Simulation summary

Co2AlInO8 (P-1) (on the lattice of Ir2AlInO8) was studied in DFT (PBEsol), where its computed Eg equals 0.00 eV.
LiLa2FeO6 (R-3) (+0.75% uniaxial strain along [0001]) was studied in DFT (PBEsol) (remark: not the ground state), where its largest atomic spin magnetic moment equals 2.283 Bohr magnetons, its strain energy per atom equals 0.352 meV per atom and its axial stress under uniaxial loading (tensile positive) equals 1.520 GPa.
HfN (P63/mmc) (started as P63/mmc) was studied in MACE-MPA-0 (machine-learned potential), where its stiffness matrix element C44 equals 124.8 GPa, its isotropic Poisson ratio (VRH) equals 0.270, its longitudinal sound speed in the polycrystalline material equals 5.840 km s⁻¹, its polycrystalline shear wave velocity equals 3.279 km s⁻¹ and its Debye temperature derived from elastic moduli equals 478.9 K. Experimentally, HfN (Fm-3m) has a Debye temperature of 421 K (calorimetric). Experimentally, HfN (cubic, Fm-3m) has a Poisson's ratio of 0.25.
Within DFT (PBEsol), Fe5Pt4Ni (P4/mmm) (+1.5% uniaxial strain along [001], other dimensions held) is found to have a mean nearest-neighbour distance of 2.615 Å, a d_min(Fe–first shell) of 2.512 Å and a distance from Fe to its farthest first-shell neighbor of 2.679 Å.
Within MACE-MPA-0 (machine-learned potential), Sc4PtNi2In (R-3m) is found to have a bulk modulus B0 of 92 GPa.
HfTi2Cr2N5 (R-3m) was studied in BEEF-vdW (remark: not the ground state), where its atomic volume equals 9.8 Å^3/atom.
FeNi4Cu3 (P4/mmm) was studied in DFT (PBEsol), where its ρ_calc equals 9.247 g/cm3, its mean nearest-neighbour distance equals 2.467 Å, its lattice parameter along the a axis equals 2.488 Å, its c equals 13.96 Å and its average distance from the Cu site to its 12 nearest neighbors equals 2.488 Å.
Ca6SnSiO2 (P4/mmm) (P4/mmm order with 67% unlike pairs) was studied in revPBE0 (remark: doubtful: it includes the strain energy of another functional's geometry), where its energy per atom referenced to the Fm-3m atomic arrangement equals -2.164 meV per atom.
ordered Cd0.75Hg0.25S (Amm2) (+1.5% equibiaxial strain in (010)) was studied in HSE06 hybrid DFT, where its energy at which optical absorption first reaches 10 per micrometre equals 3.179 eV, its R(589 nm) equals 18.87 %, its index of refraction n for 589 nm light equals 2.504, its absorption index k at 589 nm equals 0.258, its index of refraction n for 193 nm light equals 2.291 and its absorption index k at 193 nm equals 1.213.
Ba3Pb2Ge2 (Immm) was studied in PET-OMat-S (machine-learned potential), where its wavenumber of the lowest-lying optical phonon at the Brillouin zone centre (negative if imaginary) equals 20.32 cm⁻¹.
Within HSE06 hybrid DFT, Ba2Mn2O5 (P4/mmm) (remark: not the ground state) is found to have an electronic DOS in a window of about ±0.2 eV centered on the Fermi energy of 0.083 states/eV per atom, a spin polarisation near the Fermi level of 100 % and a largest atomic spin magnetic moment of 3.465 Bohr magnetons.
MnAlBSnO6 (R3) was studied in DFT (PBEsol) (remark: doubtful), where its hole conductivity effective mass (directional harmonic mean) equals 2.902 m₀.
Within r²SCAN+rVV10, RaPtCl6 (R-3m) is found to have an atomic volume of 25.9 Å^3/atom.
Within SCAN, HgSnSeTe (Amm2) (remark: doubtful) is found to have a mean magnitude of the group velocity on the Fermi surface of 10.48 10⁵ m/s.
Within r2SCAN meta-GGA, vacancy-ordered double perovskite Cs2TeBr6 (Fm-3m) (+1.5% uniaxial strain along [001]) is found to have an atomic volume of 37.8 Å^3/atom. Measurements on unstrained Cs2TeBr6 (Fm-3m) find a volume of 35.71 Å³/atom (diffraction).
Within DFT (PBEsol), Li2USe3 (C2/m) is found to have an enthalpy of formation of -1.16 eV per atom.